We ran PET-MAD-S 1.6 (machine-learned potential) on Ru4Nb4CN3 (P-1) and found that its bulk modulus K is 271 GPa.

We ran MACE-MPA-0 (machine-learned potential) on Pb5S2SeTe2 (I4mm) ((110) plane strained biaxially by +1.6%) and found that its atomic volume is 32.6 Å3/atom.

When Cu2Au3 (R-3m) is calculated with TM, the mean density of states in a window of roughly ±0.2 eV centred on EF is 0.299 states/eV per atom.

When ZrHgCuAgS4 (I-4) is calculated with PET-OMAD-S (machine-learned potential), the elastic tensor component C44 is 17.65 GPa, the Poisson's ratio (Voigt–Reuss–Hill average) is 0.406, the longitudinal wave speed cL in a polycrystal is 3.948 km/s, the transverse acoustic velocity vT in polycrystalline form is 1.569 km/s and the Debye temperature from elastic constants is 188.7 K.

We ran r2SCAN on Al5Ru2Ta (I4/mmm) (under 6 GPa pressure) and found that its lattice parameter a is 4.080 angstrom, its length of lattice vector c is 13.73 angstrom, its calculated density is 7.526 g/cm^3, its mean nearest-neighbor separation is 2.540 angstrom and its mean distance between the ruthenium site and the 12 closest atoms is 2.643 angstrom.

When FeBe4Ge (F-43m) (using the Be4FeSi cell parameters) is calculated with HSE06, the calculated bandgap is 0.25 eV.

When Ni3MgO4 (Pm-3n) is calculated with PBEsol, the atomic volume is 9.1 Å3/atom.

We ran HISS on Sn2La5O12 (C2/m) and found that its atomic volume is 15.6 Å3/atom.

We ran PET-OMat-S+D3(BJ) (machine-learned potential) on C2H3P (Cmc21) (under 4.5 GPa pressure) (remark: doubtful: it relaxed to a cell whose proportions differ from the given one's by over 8%) and found that its atomic volume is 9.7 Å3/atom.

When tantalum(IV) telluride (R-3m) is calculated with r2SCAN+D3(BJ), the bulk modulus K is 35 GPa.

We ran PBEsol on ordered Si0.25Ge0.75 (P3m1) ((0001) plane strained biaxially by -1.5%) and found that its atomic volume is 21.4 Å3/atom.

We ran evGW0@r2SCAN on Cs3H2F (I4/mmm) and found that its 589 nm reflectivity is 5.080 %, its optical constant n at 589 nm is 1.582, its k at 589 nm is 0.000, its optical constant n at 193 nm is 1.837 and its k at 193 nm is 0.261.

When C10H8N2O2Se (P-1) is calculated with rVV10, the shear modulus (VRH average) is 4.33 GPa, the polycrystalline Young's modulus (Hill) is 11.82 GPa, the Poisson's ratio (Voigt–Reuss–Hill average) is 0.366 and the directionally averaged hole effective mass (harmonic mean) is 2.242 m_0.

When Nb4HfSe7Te3 (P3m1) is calculated with rev-vdW-DF2, the mean density of states in a window of roughly ±0.4 eV centred on EF is 0.518 states/eV per atom.

We ran PBEsol on AuRb2Cs3SbP (R3m) and found that its electron effective mass m* is 0.22 m_0.

When Nb3Sb (Pm-3n) (+2% uniaxial strain along [001], other dimensions held) is calculated with r2SCAN, the mean nearest-neighbor separation is 2.725 angstrom, the d_min(Sb–first shell) is 2.953 angstrom and the d_max from Sb to its first coordination shell is 2.995 angstrom.

We ran r2SCAN+D3(BJ) on titanium trisulphide (Cmcm) and found that its atomic volume is 18.7 Å3/atom. Experimentally, TiS3 (P21/m) has a volume of 18.12 Å³/atom (293 K, diffraction).

We ran PBEsol on Zn6CdS7 (R3m) and found that its directionally averaged hole effective mass (harmonic mean) is 0.556 m_0.

We ran AM05 on MoWTa2N4 (P3m1) (under 8 GPa pressure) and found that its mean density of states in a window of roughly ±0.2 eV centred on EF is 0.297 states/eV per atom.

When Th2NAsO (Cm) is calculated with r2SCAN+rVV10, the directionally averaged hole effective mass (harmonic mean) is 0.795 m_0 and the energy relative to the ordered P3m1 structure is 1.561 meV per atom.

We ran HSE06 on SnKCsF6 (P312) (using the CsTlSnF6 cell parameters) and found that its calculated minimum vertical band gap is 7.655 eV.

When PbV5 (Cmmm) is calculated with PET-MAD-S 1.6 (machine-learned potential), the shear modulus (VRH average) is 63.74 GPa, the polycrystalline Young's modulus (Hill) is 168.6 GPa, the Poisson's ratio (Voigt–Reuss–Hill average) is 0.323, the longitudinal wave speed cL in a polycrystal is 5.338 km/s, the transverse acoustic velocity vT in polycrystalline form is 2.729 km/s and the Debye temperature from elastic constants is 369.6 K.

When TiH4 (C2/c) (under 2 GPa pressure) is calculated with r2SCAN+rVV10, the atomic volume is 6.4 Å3/atom.

When Ag6Ni (I4/mmm) is calculated with HSE06, the atomic volume is 16.6 Å3/atom.

When In2Cu2NiRhZr2 (P-4m2) is calculated with PET-OMat-S (machine-learned potential), the elastic tensor component C44 is 63.44 GPa, the Poisson's ratio (Voigt–Reuss–Hill average) is 0.365, the longitudinal wave speed cL in a polycrystal is 4.562 km/s, the transverse acoustic velocity vT in polycrystalline form is 2.100 km/s and the Debye temperature from elastic constants is 276.1 K.

When Cr3Mo2C2 (C2/m) (under uniaxial strain of +1.2% in the [100] direction) is calculated with r2SCAN, the d_max from Cr to its first coordination shell is 2.091 angstrom and the average lateral strain is -0.408 %.

When C6H4ClNO2 (P1) (under 2 GPa pressure) is calculated with HSE06+BSE, the Eb^exc of the direct-exciton ground state is 2.289 eV and the lowest optically allowed excitonic transition energy is 3.134 eV.

We ran PBEsol on Cr3B4 (Immm) (-1.6% uniaxial strain along [001]) and found that its mean density of states in a window of roughly ±0.2 eV centred on EF is 0.659 states/eV per atom, its ΔE vs. the undeformed cell is 3.721 meV per atom and its tension-positive uniaxial stress is -9.451 GPa.

We ran PET-OMat-S (machine-learned potential) on Fe2CsP2 (I4/mmm) (using the CsFe2As2 cell parameters) and found that its bulk modulus K is 29 GPa.

When Al2Cu3Ta (P63/mmc) is calculated with GAM, the atomic volume is 14.1 Å3/atom.

We ran rev-vdW-DF2 on GaSeF (C2/m) and found that its calculated minimum vertical band gap is 1.926 eV.

We ran PBEsol on AlB2-type zirconium boride (under uniaxial strain of -2% in the [0001] direction) and found that its atomic volume is 10.0 Å3/atom. Experiment gives unstrained ZrB2 (P6/mmm) a volume of 10.18 Å³/atom (diffraction).